{"formula": "Tc₄ThU", "sg": "#216", "xc": "r2SCAN", "density ρ [g/cm³]": 12.85, "energy relative to competing phases [meV/atom]": 174, "cohesion energy [eV/atom]": 6.07, "N(EF) [per eV per atom]": 1.51}
{"formula": "AlCa₃Sb₃", "sg": "#62", "xc": "r2SCAN+rVV10", "V/N [Å3/atom]": 29.3}
{"formula": "Be₃Si₃TiZr₂", "sg": "#193", "xc": "r2SCAN", "heat of formation [eV/atom]": -0.68}
{"formula": "Bi₄Fe₃O₁₂", "sg": "#220", "xc": "r2SCAN+U", "V/N [Å3/atom]": 14.4}
{"formula": "Al₄CeNi", "sg": "#63", "xc": "r2SCAN", "modulus of rigidity [GPa]": 69, "elastic modulus (E) [GPa]": 164}
{"formula": "InS", "sg": "#139", "xc": "r2SCAN+rVV10", "magnetization M [μB/atom]": 0.00}
{"formula": "Co₃Ni₄Pt", "sg": "#47", "xc": "r2SCAN", "modulus of rigidity [GPa]": 93, "elastic modulus (E) [GPa]": 245}
{"formula": "Ni₂O₅Si", "sg": "#6", "xc": "r2SCAN+U", "V/N [Å3/atom]": 11.6}
{"formula": "Fe3Ir4Ga", "sg": "P42/mmc", "xc": "r2SCAN", "magnetization M [μB/atom]": 0.00}
{"formula": "AlO₅SnY", "sg": "#55", "xc": "r2SCAN+rVV10", "V/N [Å3/atom]": 11.6}
{"formula": "C₂CoNa₂O₆", "sg": "#148", "xc": "r2SCAN+U", "calculated smallest valence-to-conduction band separation at the same k-point [eV]": 3.55}
{"formula": "Ga₃ITe₄", "sg": "#5", "xc": "HSE06", "calculated E_gap [eV]": 1.69}
{"formula": "scheelite-type AsO₄Y", "expt.": "bulk modulus = 149 GPa (powder, 295 K, synchrotron XRD in a diamond-anvil cell)", "xc": "r2SCAN", "bulk modulus B [GPa]": 159}
{"formula": "PmTaBr8", "sg": "P-1", "xc": "r2SCAN+rVV10", "density ρ [g/cm³]": 4.99, "energy relative to competing phases [meV/atom]": 26}
{"formula": "LiCdCo2Mn4S8", "sg": "P-42m", "case": "(110) surface", "xc": "r2SCAN", "surface energy γ [J m-2]": 0.63}
{"formula": "CaCuSn", "sg": "#194", "xc": "r2SCAN", "magnetization M [μB/atom]": 0.00}
{"formula": "C₄Nb₅Ti", "sg": "#12", "xc": "PBEsol+DMFT at 600 K with a fixed double counting, paramagnetic", "paramagnetic DMFT band gap [eV]": 0.0, "DMFT mass enhancement 1/Z": 1.09, "DMFT electronic specific heat coefficient per formula unit [mJ/(mol K²)]": 12.2, "largest single-axis instantaneous local moment from dynamical mean-field theory [μB]": 1.69, "largest long-lived local moment along one axis in paramagnetic DMFT [μB]": 0.08}
{"formula": "AuBa₆Hf₂O₁₈ScTi₂", "sg": "#139", "xc": "r2SCAN", "magnetization M [μB/atom]": 0.00}
{"formula": "F₆InV", "sg": "#148", "xc": "derived from VASP (r2SCAN) and from the RPA on formation and cohesion (on r2SCAN's orbitals)", "RPA formation energy minus that of the density functional [eV/atom]": 0.18}
{"formula": "kagome FeSn", "sg": "P6/mmm", "expt.": "volume = 18.15 Å³/atom (diffraction)", "xc": "r2SCAN", "V/N [Å3/atom]": 18.4}
{"formula": "Bi₂Ga₄O₁₀", "sg": "#14", "xc": "HSE06+D3", "calculated smallest valence-to-conduction band separation at the same k-point [eV]": 4.22, "density ρ [g/cm³]": 7.18}
{"formula": "KSnNb2N5", "sg": "Pna21", "case": "no spin", "xc": "r2SCAN", "V/N [Å3/atom]": 18.1}
{"formula": "InN₂Y", "sg": "#156", "xc": "r2SCAN", "heat of formation [eV/atom]": -0.93}
{"formula": "Bi₃GaSe₆", "sg": "#156", "xc": "r2SCAN+rVV10", "density ρ [g/cm³]": 7.02, "energy relative to competing phases [meV/atom]": 49, "cohesion energy [eV/atom]": 3.14}
{"formula": "Si₄Ti₅", "sg": "#92", "expt.": "Young's modulus = 241 GPa (polycrystal, nanoindentation at 50 mN)", "xc": "r2SCAN", "modulus of rigidity [GPa]": 102, "elastic modulus (E) [GPa]": 250}
{"formula": "O₇Si₂W₂", "sg": "#12", "xc": "r2SCAN+U", "modulus of rigidity [GPa]": 69, "elastic modulus (E) [GPa]": 184}
{"formula": "CuGaP", "sg": "#164", "xc": "r2SCAN+rVV10", "density ρ [g/cm³]": 5.44, "energy relative to competing phases [meV/atom]": 228, "cohesion energy [eV/atom]": 3.69, "N(EF) [per eV per atom]": 0.15}
{"formula": "AuGaHfO3", "sg": "P21/c", "xc": "r2SCAN", "density ρ [g/cm³]": 10.22, "energy relative to competing phases [meV/atom]": 51, "cohesion energy [eV/atom]": 5.98, "N(EF) [per eV per atom]": 0.07}
{"formula": "Hg₃K₂Sn₂", "sg": "#166", "xc": "r2SCAN+rVV10", "heat of formation [eV/atom]": -0.13}
{"formula": "AlHfO₆V", "sg": "#33", "xc": "r2SCAN+rVV10", "V/N [Å3/atom]": 9.7}
{"formula": "alpha-Fe₂O₃(101̄4)", "expt.": "Fe2O3 (R-3c): mean surface energy = 1.357 J/m²", "xc": "r2SCAN", "surface energy γ [J m-2]": 1.43}
{"formula": "BF₃", "sg": "#19", "expt.": "BF3 (P-1): volume = 14.54 Å³/atom (diffraction)", "xc": "r2SCAN+rVV10", "V/N [Å3/atom]": 12.0}